Calculated properties

With transition-state theory on rev-vdW-DF2//r²SCAN+rVV10, we obtain for tetrakis(ethylmethylamido)hafnium adsorbed on clean (110) surface of molybdenum (1.12 nm² cell, gas at 10 Pa) (remark: this method missed its lab check on desorption; crowded by its periodic images) a log10 of the equilibrium fractional coverage by the intact molecule, ignoring reactions (250 °C) of 0.0.
Calculations on an H atom (neighbours Ga at 1.54 Å (which has 3 O); nearest O at 2.50 and 2.73 Å) at interstitial H (charge -1; as H on metal; nearest metals Ga at 1.5 Å, Ga at 2.5 Å, Ga at 2.6 Å, Zn at 3.2 Å and Ga at 3.4 Å) in low-density a-InGaZnO4 model with ρ = 5.53 g·cm⁻³ with HSE06 on r²SCAN geometries (remark: such values missed their lab check, which had only other elements; a learned potential made the glass; usually not the lowest form at this charge; includes a lasting rearrangement of the glass) yield a quadrupole coupling C_Q of ²H of 0.087 MHz and a field-gradient asymmetry η of 0.08.
Calculations on the reaction Zr* + 4 F* + 2 NH3(g) → Zr vacancy + ZrF2(NH2)2(g) + 2 HF(g) at a top Zr atom (originally bonded to 6 F) on ZrF4(100) in the β phase (1.54 nm² cell) with ωB97M-V//r²SCAN+rVV10 (remark: r2SCAN+rVV10 missed its lab check on which materials etch) yield an overall reaction energy per atom removed of 5.96 eV.
With transition-state theory on r²SCAN+rVV10, we obtain for the reaction OH* + pyrrole → NC4H4* + H2O on methylated amorphous SiO2 (a model of SiOCH), with 2.8 Si-CH3 and 1.4 OH per nm² (1.45 nm² cell, gas at 10 Pa) (remark: this method missed its lab check on sticking probabilities; one patch of a glass that a learned potential made; the slab may have a lower form) a log10 of the net rate per site in s⁻¹, ignoring competing reactions (150 °C) of -15.5, a log10 of the net rate per site in s⁻¹, ignoring competing reactions (250 °C) of -12.6, a log10 of the net rate per site in s⁻¹, ignoring competing reactions (350 °C) of -10.6 and a log10 of the net rate per site in s⁻¹, ignoring competing reactions (450 °C) of -9.1.
With TASK, we obtain for A15 GeMo3 (Pm-3n) (remark: not checked against measurements) a product ρλ of resistivity and mean free path (constant mean free path) of 9.40 ×10⁻¹⁶ Ω m².
With PBE0-D3(BJ) on r²SCAN+rVV10 geometries, we obtain for the reaction La-O + H2O → La-OH + H-O of one molecule with one La-O bond in amorphous-phase LaAlO3 (at one 2.5 Å bond picked for a low transition state, with the attacked La bonded to 6 O, and the leaving O to 1 Al and 3 La at angles of 91°, 111° and 141° to the bond) (remark: barely checked against measurements; a learned potential made the glass; other bonds change too; probably about 0.2 eV too low, to judge by coupled cluster on molecules; the search is unsure in glasses with a metal; the attacked bond doesn't fully break) a transition-state energy (relative to the free gas and the empty glass) of -0.88 eV.
With harmonic transition-state theory on RPBE//rev-vdW-DF2, we obtain for the reaction Rh(MeCp)* → Rh(cyclo[C(CH2)CHCHCHCH])* + H* on Rh(211) a log10 of the forward rate constant in s⁻¹ (200 °C) of 7.2, a log10 of the forward rate constant in s⁻¹ (300 °C) of 8.2, a log10 of the forward rate constant in s⁻¹ (400 °C) of 9.0 and a log10 of the backward rate constant in s⁻¹ (300 °C, per site at unit coverages) of 6.7.
Calculations on a cluster of 3 Mn atoms on the bare TiN(100) surface (lowest flat-lying form) with r²SCAN+rVV10 (remark: its magnetic state differs between methods) yield a shortest Mn-Mn distance within the cluster of 2.69 Å, a shortest distance to a surface N atom of 1.98 Å, a net Bader charge on the cluster of 0.47 e, a net Hirshfeld spin moment on the cluster of 13.2 μB and an adhesion energy against the free cluster frozen in this shape (positive if bound) of 5.40 eV.
With r²SCAN, we obtain for RuAl (Pm-3m) (in uniaxial strain normal to (110), lateral lattice held) (remark: run without spin, though a magnetic state lies lower at the highest stress; past the first instability in r2SCAN) a strain energy (at 18% tensile strain) of 340.5 meV/atom, a strain energy (at 21% tensile strain) of 433.8 meV/atom, a strain energy (at 24% tensile strain) of 530.2 meV/atom, a strain energy (at 27% tensile strain) of 627.5 meV/atom, a strain energy (at 30% tensile strain) of 724.0 meV/atom and a strain energy (at 33% tensile strain) of 818.0 meV/atom.
Calculations on CH3C(CH)CH3(ads) → CH3C(C)CH3(ads) + H(ads) on the Ru(10-11) surface with harmonic transition-state theory on optB88-vdW//rev-vdW-DF2 (remark: the same calculation in rev-vdW-DF2 missed its lab check on barriers) yield a log10 of the forward rate constant in s⁻¹ (200 °C) of 12.3, a log10 of the forward rate constant in s⁻¹ (300 °C) of 12.5, a log10 of the forward rate constant in s⁻¹ (400 °C) of 12.7 and a log10 of the backward rate constant in s⁻¹ (300 °C, per site at unit coverages) of 6.7.
With LAK on r²SCAN geometries, we obtain for an O atom (bonded to 3 In; 3.20 Å from the defect) at interstitial H (charge -1; as a hydroxyl; nearest metals Zn at 2.5 Å, Zn at 2.6 Å, In at 2.6 Å, In at 2.6 Å and In at 2.8 Å) in amorphous In-Zn oxide (In:Zn = 2:1) (remark: such values missed their lab check; a learned potential made the glass; it may ionize in a larger cell; metals trap two of the electrons, and in HSE06 such forms are almost never as stable as charge +1; includes a lasting rearrangement of the glass) a quadrupole coupling C_Q of ¹⁷O of 4.15 MHz.
With HSE06, we obtain for the Nb–vacancy complex (Nb_Hf–V_O) in monoclinic HfO2 (P21/c) (on the O site with 4 Hf neighbours at a mean 2.20 Å, net spin 1 μB at charge -2 and 2 μB at charge -3, in a metastable form at charge -3) (remark: one charge would lose its carrier to a band) a transition level above valence band (-2/-3) of 5.73 eV and a transition level below conduction band (-2/-3) of -0.01 eV.
With RPBE//r²SCAN+rVV10, we obtain for the reaction Hf(OiPr)4 → Hf(OiPr)3* + OiPr* (Hf(OiPr)4 = tetraisopropoxohafnium) on bare Cu(111) (1.48 nm² cell) (remark: not checked against measurements) a reaction energy (from the separated reactants to the adsorbed products) of 1.57 eV.
Calculations on Y_Hf at the 180° domain wall on (010) in polar orthorhombic HfO2 (space group Pca2_1) (with the tetragonal pattern reversed and the polar layers in register, which is locally Pbca, charge -1, defect at (0, 0, 0) of the non-polar parent's cell, one defect per 53 Å² of wall) with HSE06 on r²SCAN+rVV10 geometries (remark: not checked against measurements; uncorrected for its images' field, which can attract the wall) yield a binding energy to the wall (positive if they attract) of 0.043 eV and a size of its energy difference between the two domains of 0.002 eV.
With rev-vdW-DF2, we obtain for the reaction Ir(chd)* + O* → Ir* + cyclo[CH(O)CHCH2CH2CHCH]* on Ir(111) (chd: 1,3-cyclohexadiene) (remark: this method missed its lab check; the saddle is only one stage's, and another may be higher; a much lower path may exist; DFT didn't follow the whole path) an activation barrier from the separately adsorbed reactants of 2.19 eV.
With rev-vdW-DF2, we obtain for rhombohedral I8Nb3 (R-3m) (remark: open d shells are described poorly without a U) a volume of 32.1 Å³ per atom. In the lab, it shows a volume of 31.62 Å³/atom (diffraction).
With r²SCAN+rVV10, we obtain for the removal of one surface atom as GaF3(g) on initially bare GaN(10-10), after adsorbing 6.1 HF per nm² (0.99 nm² cell) (remark: not checked against measurements; an upper bound) a removal energy (at the easiest site found, with any ligands taken from the surface) of 7.24 eV.
With transition-state theory on optB88-vdW//r²SCAN+rVV10, we obtain for the reaction MoO2(acac)* + H2 → MoHO(OH)(acac)* on β-Si3N4(0001) with 6.0 OH and 6.0 NH per nm², carrying the product of O-H* + MoO2(acac)2 → O-MoO2(acac)* + Hacac (1.50 nm² cell, gas at 10 Pa) (remark: not checked against measurements; the slab has a lower form; with estimated vibrations) a log10 of the rate constant of the reaction from the adsorbed state in s⁻¹ (250 °C) of -5.1.
Calculations on an In atom (neighbours O at 2.12, 2.14, 2.15, 2.18 and 2.18 Å; nearest metal In at 3.18 Å; 2.69 Å from the defect) at interstitial H (charge +1; as a hydroxyl; nearest metals In at 2.7 Å, In at 2.7 Å, In at 2.8 Å, In at 3.1 Å and In at 3.3 Å) in amorphous In2O3 with LAK ΔSCF on r²SCAN geometries (remark: not checked against measurements; a learned potential made the glass; includes a lasting rearrangement of the glass; without the cell's charged background, about 0.2 eV higher per unit of positive charge) yield a core-level In 3d binding-energy shift (relative to its element's mean in the defect-free film) of 0.61 eV.
Calculations on the aqueous cleavage of the Si-O bond of Si(OH)3-OH by HF with acetic acid (3 further explicit waters, etchant at 1 mol/L, its parts already together, associative path) with ωB97M-V/SMD//B3LYP-D4 (remark: this method missed its lab check) yield an electronic energy of the third transition state relative to the separated reactants (Si-O breaks) of -43.0 kJ/mol and an electronic energy of the product complex relative to the separated reactants of -70.2 kJ/mol.
Calculations on Cl atom transfer from adsorbed MoOCl2 to the Si-terminated (112) surface of tetragonal MoSi2, leaving MoOCl* with rev-vdW-DF2 (remark: this method missed its lab check) yield an activation barrier from the adsorbed reactant of 0.14 eV.
With r²SCAN-D4//ωB97X-D3(BJ), we obtain for the formation of LiCl⁻ and neutral LiCl by DEA to gaseous [LiCl]2 (remark: not checked against measurements) a thermochemical threshold energy at 0 K of 1.52 eV.
Calculations on Mo replacing Ga (Mo_Ga) in alpha-Ga2O3 (charge +3, no free-carrier scattering, 1e20 defects/cm³) with r²SCAN + T-matrix and Boltzmann transport (remark: this method missed its lab check on dopants that give free carriers; the change in the bonds probably reaches beyond the atoms calculated) yield a mean phonon-defect scattering rate from the mass change alone (1.5 THz) of 0.038 ns⁻¹, a mean phonon-defect scattering rate from the mass change alone (2 THz) of 0.14 ns⁻¹, a mean phonon-defect scattering rate from the mass change alone (3 THz) of 1.4 ns⁻¹, a mean phonon-defect scattering rate from the mass change alone (4 THz) of 9.5 ns⁻¹, a mean phonon-defect scattering rate from the mass change alone (6 THz) of 9.3 ns⁻¹ and a mean phonon-defect scattering rate from the mass change alone (8 THz) of 11 ns⁻¹.
With LDA, we obtain for polar Pca2₁ ZrO2 with cation-site fractions of 6.25% Sc and 6.25% Ta (stress-free, one quasi-random Zr28Sc2Ta2O64 cell, uniform polarization reversal with oxygen crossing the cation planes, through Pbcm) (remark: not checked against measurements) a switching barrier of 128.0 meV per formula unit, an energy of the reversed state relative to the start, with the dopants left in place of 0.2 meV per formula unit and a spontaneous polarization (half the charge switched along c) of 66.5 μC/cm².
Calculations on a substrate-free film of 10 cation layers cut parallel to (11-20) from a wurtzite-type ZnO crystal (P63mc) (with 3 HF taken up on each face per 29 Å² cell) with r²SCAN on r²SCAN+rVV10 geometries (remark: not checked against measurements; sensitive to the arrangement of H) yield a magnitude of the difference between its faces' vacuum levels of 0.00 eV.
Calculations on the reaction PH3(g) + H* → PH2* + H2(g) (exchange with a surface group; the two bonds swap partners) at a surface Si atom on H-covered Si(001)-2×1 (2.36 nm² cell) with r²SCAN+rVV10 yield a zero-point correction to the activation barrier (from the adsorbed state) of -0.10 eV, a zero-point correction to the transition-state energy (relative to the separated reactants) of -0.05 eV, a zero-point correction to the adsorption energy before reaction of 0.05 eV and a zero-point correction to the reaction energy (from the separated reactants to the separated products) of -0.10 eV.
With RPA@PBEsol//r²SCAN+rVV10, we obtain for SiCl4 on AlN(0001), top Al atoms three-quarters NH2-terminated and one-quarter NH3-terminated (coverage 1.00 per nm², intact) (remark: not checked against measurements; the slab has an unscreened polarization field; at best metastable, as a reacted form is lower in r2SCAN+rVV10) an adsorption energy (negative if bound) of -0.26 eV.
With r²SCAN with HSE06 band edges, we obtain for Na replacing C (Na_C) in 3C-CSi (remark: an unsure finite-size correction; such peaks were too low in GaN) an emission peak if radiative (electron capture at charge +3) of 0.57 eV.
Calculations on the gas-phase dissociative electron attachment e⁻ + AcOEt → CH3CHOC(O)CH3⁻ + H (parent molecule: ethyl acetate) with CCSD(T)//ωB97X-D3(BJ) (remark: not checked against measurements) yield a thermochemical threshold energy at 0 K of 3.72 eV.
Calculations on interstitial H (charge -1; 7.1 Å into the 4H-SiC from the interface at the C face (000-1) of 4H-SiC; nearest its centre are H at 0.0 Å, Si at 1.8 Å and Si at 1.8 Å) in a stack of nitrided SiO2 on the 4H-SiC{0001} faces with PBEsol on HSE06 geometries (remark: atoms' shifts narrowly missed their lab check; one small model of the interface) yield an initial-state Si 2p binding-energy shift caused by the defect (mean over 4 atoms 1.8 Å from the defect's centre) of -0.44 eV, an initial-state C 1s binding-energy shift caused by the defect (mean over 5 atoms 2.2 Å from the defect's centre, the lower in value of 2 sorts there) of -0.56 eV, an initial-state C 1s binding-energy shift caused by the defect (one atom 2.2 Å from the defect's centre, the higher in value of 2 sorts there) of -0.52 eV and an initial-state Si 2p binding-energy shift caused by the defect (mean over 6 atoms 3.6 Å from the defect's centre) of -0.38 eV.
With LAK on r²SCAN geometries, we obtain for an In atom (neighbours O at 2.02, 2.10, 2.11, 2.20 and 2.27 Å; nearest metal Ga at 3.17 Å; 5.28 Å from the defect) at an O vacancy (charge +1; the missing O was bonded to 1 In and 2 Ga; nearest metals Ga at 2.1 Å, Ga at 2.5 Å, In at 2.6 Å, In at 3.3 Å and Ga at 3.3 Å) in a-In-Ga-O (cation ratio In:Ga = 2:1) (remark: a learned potential made the glass; it may ionize in a larger cell; this form is never the stable one in HSE06) a net s spin on the atom (in its PAW sphere) of 0.007 electrons, a net p spin on the atom (in its PAW sphere) of 0.002 electrons and a net d spin on the atom (in its PAW sphere) of 0.000 electrons.
Calculations on the gas-phase dissociative ionization e⁻ + In(OEt) → In + OEt⁺ (rearranged) + 2 e⁻ with CCSD(T)//ωB97X-D3(BJ) (remark: not checked against measurements) yield a thermochemical threshold energy at 0 K of 9.78 eV.